Simulation summary

According to PET-OMAD-S (machine-learned potential), AuInTeSe in R3m has an E_f of -0.2 eV atom⁻¹.
According to HSE06@PBE, Ni2In-type Rb2S in P63/mmc has a computed energy gap of 3.2 eV.
According to revPBE+D3(BJ), a sheet of BiSb5Se3Te6 (+0.75% uniaxial strain along a shortest lattice vector) has an average electron effective mass of 0.10 m₀.
At the r²SCAN level, fcc elemental rhodium (at 10 GPa) shows a volume per atom of 13 Å³/atom. As measured, Rh (Fm-3m) at ambient pressure has a volume of 13.75 Å³/atom (diffraction).
At the PBE level, Al1 La1 O8 Ta2 in C2 (+2% biaxial strain in the (100) plane, other dimensions held) shows a ΔE vs. the undeformed cell of 7.573 meV/atom and an average of the two in-plane principal stresses (tension taken as positive) of 4.683 GPa.
At the PBEsol level, WCr2B3 in Amm2 (-1% biaxial strain in the (001) plane) shows a unit cell dimension a of 8.784 Å, a length of lattice vector b of 2.978 Å, a c lattice constant of 8.088 Å, a crystallographic density D_x of 10.06 g/cm^3, a mean nearest-neighbour (NN) spacing of 1.974 Å and a shortest B–X distance (X in the first shell) of 1.738 Å.
According to PBE, Al2 Cu1 Ni1 in Fm-3m has a minimum optical phonon frequency ω_min at the Γ point (imaginary modes negative) of 136.8 cm⁻¹.
According to WC, As1 O6 Pb2 V1 in Amm2 (on the lattice of Pb2SbVO6) (remark: doubtful) has a density of states within about 0.2 eV of the Fermi energy of 0.215 states/eV per atom.
At the B3LYP level, Ge2 Si3 Sn1 in P3m1 (+1% biaxial strain in the (0001) plane) shows a computed minimum direct energy gap of 1.317 eV.
According to PBEsol, Y2TaNbO8 in P2 has a volume per atom of 12 Å³/atom.
At the r²SCAN level, delta-titanium(III) nitride (+1% uniaxial strain along [110], other dimensions held) shows a density of states within about 0.2 eV of the Fermi energy of 0.420 states/eV per atom, an avg. Fermi velocity v_F of 7.102 10⁵ m/s, a ΔE vs. the undeformed cell of 1.427 meV/atom and a uniaxial stress (tension positive) of 5.346 GPa.
At the RPBE level, Al1 Ga1 O6 Sc2 in R3 shows an average electron effective mass of 0.56 m₀.
According to PBE+U, a free-standing 2D crystal of NiO (nickelous oxide) (remark: doubtful: the run may have ended in a false, metastable or unconverged electronic or spin state) has a magnetization M of 0.6 μB/atom.
At the WC level, Si4 Ta1 Ti2 V1 in Pmmm shows a density of states within about 0.2 eV of the Fermi energy of 0.545 states/eV per atom.
According to rev-vdW-DF2, B2 Ga4 N3 P3 in P3m1 (at 1.5 GPa) has a unit cell dimension a of 3.074 Å, a c lattice constant of 19.24 Å, a crystallographic density D_x of 4.593 g/cm^3, a mean nearest-neighbour (NN) spacing of 1.975 Å, a shortest Ga–X distance (X in the first shell) of 1.909 Å and a longest Ga bond length in the first coordination shell of 2.863 Å.
At the PBEsol level, B1 silver monochloride (+1.5% uniaxial strain along [110], other dimensions held) shows an ε(0) of 13. In experiments on unstrained AgCl (Fm-3m), the static permittivity is 11.15 (298 K).
According to HSE06@PBE, LiNbO3-type magnesium metasilicate has a computed minimum direct energy gap of 7.519 eV. As measured, MgSiO3 (enstatite, Pbca) has a band gap of 8.8 eV (300 K, normal-incidence specular reflectance).
According to PBEsol, Ge2 Nb1 O8 Sc1 in I-4 (+1% uniaxial strain along [001]) has a volume per atom of 10 Å³/atom.
According to PBEsol, PbSn4Se5 in I4/mmm has an E_f of -0.5 eV atom⁻¹.
According to PBE, Co1 Ge1 Ti1 in P-62m (+0.75% biaxial strain in the (0001) plane) has a largest local spin magnetic moment μ_spin of 0.312 μ_B, a ΔE vs. the undeformed cell of 0.818 meV/atom and an average of the two in-plane principal stresses (tension taken as positive) of 1.368 GPa.
According to PBEsol, B1 Ba1 F2 Ga1 O3 in P63/m has a volume per atom of 12 Å³/atom. In the lab, B1 Ba1 F2 Ga1 O3 (P63/m) shows a volume of 12.54 Å³/atom (diffraction).
According to PBEsol, O2 Se1 Sn1 Ti1 in Pmm2 (at 10 GPa) has a unit cell dimension a of 3.859 Å, a length of lattice vector b of 4.837 Å, a c lattice constant of 3.916 Å, a crystallographic density D_x of 6.305 g/cm^3, a mean nearest-neighbour (NN) spacing of 2.150 Å and a shortest Se–X distance (X in the first shell) of 2.488 Å.
According to PBEsol, Cr2AlB2 MAB phase (+1% biaxial strain in the (100) plane) has a volume per atom of 9 Å³/atom.
At the r²SCAN level, Al3 As1 Sb2 in I-4m2 shows an E_f of -0.3 eV atom⁻¹.
According to RPBE+D3, hexagonal close-packed lutecium has a volume per atom of 29 Å³/atom. Experimentally, Lu (P63/mmc) has a volume of 29.50 Å³/atom (diffraction).
At the r²SCAN level, a free-standing 2D crystal of Ga1 In1 Se3 shows a computed minimum direct energy gap of 0.860 eV.
According to PBE, Ge2 N4 Ti1 in R3m has a computed energy gap of 1.4 eV.
At the PBEsol level, AgMg in R-3m (remark: without LO-TO splitting) shows a highest-frequency Γ mode without LO–TO splitting of 232 cm⁻¹.
According to PBE+D3(BJ), ZrSn2SSe5 in P3m1 has an E_f of -0.8 eV atom⁻¹.
According to LAK, Mn2As (dimanganese arsenide) in P-62m has a density of states within about 0.2 eV of the Fermi energy of 0.416 states/eV per atom, a spin polarization ratio near the Fermi energy of 17.86 % and a largest local spin magnetic moment μ_spin of 3.548 μ_B. Experimentally, Mn2As (Cu2Sb (C38) type, P4/nmm) has an ordered moment of 3.7 μB (for Mn, 298 K, A site, neutron diffraction).
According to PET-OMAD-S (machine-learned potential), PbSi2Ge3 in C222 (-1.5% biaxial strain in the (010) plane) has a ΔE vs. the undeformed cell of 3.024 meV/atom and an average of the two in-plane principal stresses (tension taken as positive) of -1.377 GPa.
According to MACE-MPA-0 (machine-learned potential), NiAu in R-3m (-3% biaxial strain in the (0001) plane, other dimensions held) has a ΔE vs. the undeformed cell of 32.43 meV/atom and an average of the two in-plane principal stresses (tension taken as positive) of -13.03 GPa.